We ran SOGGA on the (1 0 0) facet of tantalum nickel arsenide (TaNi7As2) (I4/mmm) (7.3 Å film) and found that its electronic DOS in a window of about ±0.2 eV centered on the Fermi energy is 0.641 states/eV per atom.
We ran DFT-HSE06 on Va_Tl^× in thallium copper hafnium selenide (Tl2Cu2HfSe4) (C2/m) (27-atom cell, from the pure elements) (remark: doubtful: it includes the strain energy of another functional's geometry) and found that its ΔEf is 0.85 eV.
When tin germanide (SnGe13) (Imm2) is calculated with DFT-HSE06, the electronic DOS in a window of about ±0.4 eV centered on the Fermi energy is 0.012 states/eV per atom.
When betaII-Li2MnSiO4 is calculated with DD-RSH-CAM, the theoretical maximum bandgap in the neighbourhood of the Fermi energy is 6.891 eV, the theoretical ε(lowest unoccupied) − ε(highest occupied) is 6.891 eV and the maximum local spin moment is 4.657 μB.
When zirconium telluride (Zr3Te) (P4/mmm) is calculated with DFT-HSE06 (remark: doubtful: it includes the strain energy of another functional's geometry), the heat of formation is -0.50 eV atom⁻¹.
When Si_Rh^× in strontium rhodium silicide (SrRh4Si3) (P4/mmm) (32-atom cell) is calculated with DFT-PBEsol, the electronic DOS in a window of about ±0.4 eV centered on the Fermi energy is 0.376 states/eV per atom.
When Li_Mg in magnesium manganese oxide (Mg2MnO3) (C2/m) (1 in 8) is calculated with DFT-HSE06, the energy of substitution is 1.60 eV.
We ran DFT-r2SCAN on Cd_Pd in A15 V3Pd (1 in 8) and found that its energy of substitution is 1.75 eV.
When a (110) thin film of ruthenium cobalt nickel silicide (Ru2Co2NiSi10) (about 9 Å thick (on the ordered crystal's own axes)) is calculated with DFT-HSE06 (remark: doubtful: this k-mesh is coarse for a metal), the E_vac − EF is 4.97 eV.
When Ge_Sb in CuSbF6 (Fm-3m) (1 in 4) is calculated with DFT-r2SCAN, the lattice parameter a is 7.965 Å, the average nearest-neighbor distance at the 6-coordinate dopant site is 1.827 Å and the change in average atomic volume is -3.712 %.
We ran optPBE-vdW on cesium rhodium oxide (Cs4RhO4) (I4/m) (remark: not the ground state) and found that its maximum local spin moment is 1.558 μB.
When a sheet of Hf2PtSe4Te2 (Cm) (2 layers) is calculated with r²SCAN+D3(BJ) (remark: doubtful), the CBM depth below vacuum is 4.66 eV.
We ran GAM on the intermetallic Pd2Ag7 (10-10) surface (P-31m) (8.5 Å film) (remark: doubtful) and found that its electronic DOS in a window of about ±0.2 eV centered on the Fermi energy is 0.409 states/eV per atom.
We ran BEEF-vdW on Ag substituting for Co in Co2FeAl (Fm-3m) (12.5% Ag) (remark: doubtful) and found that its spin polarization near the Fermi level is -31.72 %.
When Ti_Hf^× (next to 3 S and 3 Se) in ordered Hf0.5Ti0.5S0.25Se1.75 (P3m1) (36-atom cell, from the pure elements) is calculated with DFT (LDA) (remark: doubtful: it includes the strain energy of another functional's geometry), the ΔEf is 0.83 eV.
We ran DFT-HSE06 on the (11-20) facet of nickel carbide (Ni3C) (P6_322) (11.3 Å film) and found that its theoretical band gap Eg is 0.00 eV.
We ran MACE-MPA-0 (machine-learned potential) on aluminum arsenide (AlAs) and found that its atomic volume is 23.4 Å³ per atom. Experimentally, AlAs (F-43m) has a volume of 22.67 Å³/atom (diffraction).
We ran DFT-PBEsol on the (10-10) facet of titanium gold arsenide (Ti6AuAs2) (P-62m) (12.1 Å film) and found that its theoretical band gap Eg is 0.00 eV.
When intermetallic Sc3Pt4In (R-3m) is calculated with DFT-r2SCAN, the lattice parameter a is 4.625 Å, the length of lattice vector c is 22.91 Å, the mass per unit volume is 12.09 g cm⁻³, the mean nearest-neighbour (NN) spacing is 2.767 Å and the minimum atomic pair distance r_min is 2.704 Å.
We ran r²SCAN+D4 on Ga_In^× (site 1 of 4) in ordered In0.8Ga0.2As0.8Sb0.2 (Imm2) (30-atom cell, from the pure elements) (remark: doubtful: it includes the strain energy of another functional's geometry) and found that its ΔEf is 0.00 eV.
We ran vdW-DF2 on a sheet of SrGe2I6 (C2/m) (2 layers) and found that its valence band maximum below the vacuum level is 6.44 eV.
We ran SevenNet-l3i5 (machine-learned potential) on intermetallic NiSnBi (R-3m) and found that its heat of formation is -0.09 eV atom⁻¹.
When Va_Ag^× in intermetallic Ti2AgAl3 (R-3m) (24-atom cell) is calculated with DFT-r2SCAN (remark: doubtful), the net spin magnetic moment per cell is 8.32 μB and the maximum local spin moment is 1.103 μB.
We ran DFT-r2SCAN on Ga2AlN2As (P3m1) and found that its electronic DOS in a window of about ±0.4 eV centered on the Fermi energy is 0.096 states/eV per atom.